{"compound": "La27Pt17Ge", "space_group": "P1, #1", "system": "(001) face", "method": "r²SCAN", "specific surface energy [J m-2]": 0.83}
{"compound": "SrMn4O8", "space_group": "I4/m", "method": "r²SCAN", "maximum local magnetic moment [μ_B]": 2.91, "spontaneous magnetization [T]": 0.00, "magnitude of the spin polarisation P at the Fermi energy [%]": 0.00, "energetic preference for ferromagnetism over the lowest-lying alternative ordering [meV per magnetic atom]": -12}
{"compound": "SrSn3Te4", "space_group": "P4/mmm, #123", "system": "(111) face", "method": "r²SCAN+rVV10", "specific surface energy [J m-2]": 0.35}
{"compound": "V2O5", "space_group": "Pnma, #62", "method": "G0W0@r²SCAN", "computed minimum direct gap minus fundamental gap from G0W0, excluding exciton binding [eV]": 0.14}
{"compound": "BaSm2Mo4O16", "space_group": "C2/c, #15", "method": "r²SCAN", "average volume per atom [Å^3/atom]": 14.2}
{"compound": "NdMn2Ge2", "space_group": "I4/mmm, #139", "method": "r²SCAN", "average volume per atom [Å^3/atom]": 19.0}
{"compound": "K2B4O7", "space_group": "P-1, #2", "method": "HSE06", "computed bandgap energy [eV]": 6.64}
{"compound": "Ba5Tl2I2", "space_group": "Cmce, #64", "method": "r²SCAN+rVV10", "elastic shear modulus [GPa]": 11, "Young's modulus [GPa]": 27}
{"compound": "BiGa7Al24N32", "space_group": "Cm, #8", "system": "(110) face", "method": "r²SCAN", "specific surface energy [J m-2]": 1.86}
{"compound": "Sc15In16SbO48", "space_group": "R3, #146", "method": "r²SCANh", "formation enthalpy [eV per atom]": -2.74}
{"compound": "PdIn", "space_group": "Pm-3m, #221", "method": "r²SCAN", "formation enthalpy [eV per atom]": -0.57, "experiment": "formation enthalpy = -122.8 kJ/mol, or -0.6364 eV/atom (powder, 320 K, liquid-tin solution calorimetry)"}
{"compound": "CoGa35N36", "space_group": "P3m1", "method": "r²SCAN", "maximum local magnetic moment [μ_B]": 2.67, "spontaneous magnetization [T]": 0.00, "energetic preference for ferromagnetism over the lowest-lying alternative ordering [meV per magnetic atom]": -4}
{"compound": "Nb3AlN", "space_group": "Cmcm, #63", "system": "(001) face", "method": "r²SCAN", "specific surface energy [J m-2]": 2.30}
{"compound": "NiAs-type ScTe", "method": "r²SCAN+rVV10", "elastic shear modulus [GPa]": 39, "Young's modulus [GPa]": 98}
{"compound": "CaPd5", "space_group": "P6/mmm, #191", "system": "(0001) face", "method": "r²SCAN", "specific surface energy [J m-2]": 1.45}
{"compound": "Ga26VN27", "space_group": "Fm-3m, #225", "method": "r²SCANh", "average volume per atom [Å^3/atom]": 9.3}
{"compound": "ordered Mg0.25Hg0.25Zn0.5S", "space_group": "I-42m, #121", "system": "(103) face", "method": "r²SCAN", "specific surface energy [J m-2]": 0.61}
{"compound": "BaMg8Zn4", "space_group": "I4/mmm", "system": "(101) surface", "method": "r²SCAN", "remark": "on the first side of (101), C next to Ba and Mg, H to Ba, Mg and Zn", "activation barrier E_a for dissociative adsorption of CH4(g) calculated with the r2SCAN functional [eV]": 1.38, "CH4 dissociation barrier relative to the adsorbed molecule at the r2SCAN level [eV]": 1.54, "r2SCAN transition-state energy for CH4 dissociation [eV]": 1.38, "E_ads(dissociated CH4, adjacent fragments, r2SCAN) [eV]": 0.08}
{"compound": "LaOS", "space_group": "Cmce, #64", "method": "HSE06", "computed bandgap energy [eV]": 2.49, "experiment": "band gap = 2.56 eV (powder, diffuse reflectance)"}
{"compound": "Ca2Pt2Zn", "space_group": "Immm, #71", "method": "r²SCAN", "formation enthalpy [eV per atom]": -0.95}
{"compound": "HgCd2Te2Se", "space_group": "Cmc2_1, #36", "system": "(010) face", "method": "r²SCAN+rVV10", "specific surface energy [J m-2]": 0.30}
{"compound": "SrCu2As2", "space_group": "I4/mmm, #139", "method": "r²SCANh", "magnetization M [μB per atom]": 0.00}
{"compound": "Cu2SnSeS2", "space_group": "Cmc2_1, #36", "method": "HSE06", "formation enthalpy [eV per atom]": -0.42}
{"compound": "AgCuZnGeTe4", "space_group": "I-4, #82", "method": "r²SCAN", "average volume per atom [Å^3/atom]": 28.8}